According to HSE06, lutetium niobate (P4/nbm) has a computed band gap of 5.13 eV.

At the HSE06 level, tungsten digermanide (I4/mmm) (+2% biaxial strain in the (001) plane, other dimensions held) shows a computed band gap of 0.00 eV.

At the PBEsol+D3(BJ) level, NaCl-type sodium bromide (at 1.5 GPa) shows a computed band gap of 4.58 eV. Measurements on NaBr (Fm-3m) at ambient pressure find a band gap of 7.1 eV.

According to HSE06, zinc(II) oxide (P63mc) has a computed band gap of 2.44 eV. Experiment gives ZnO (hexagonal) a band gap of 3.3 eV (298 K, direct, approximate).

At the HSE06 level, V2Pt3Zn (P4/mmm) (-0.75% uniaxial strain along [001]) shows a computed band gap of 0.00 eV.

At the MN12-SX level, NbIrCoAl (F-43m) (remark: doubtful) shows a computed band gap of 0.47 eV.

According to MN12-SX, Si4C3Ge (I-42m) has a computed band gap of 0.90 eV.

At the r2SCAN+D3(BJ) level, Bi3AlSe6 (R3m) shows a computed band gap of 0.84 eV.

At the HSEsol level, Ga3NPSb (P3m1) shows a computed band gap of 0.00 eV.

At the PBEsol level, NaLiAu2Pb2Te4 (P2) (-1% uniaxial strain along [100]) shows a computed band gap of 0.54 eV.

According to r2SCAN+D3(BJ), SiSTe (R-3m) (+0.75% biaxial strain in the (0001) plane) has a computed band gap of 0.00 eV.

At the HSEsol level, Ni2Si3 (P63/mmc) shows a computed band gap of 0.00 eV.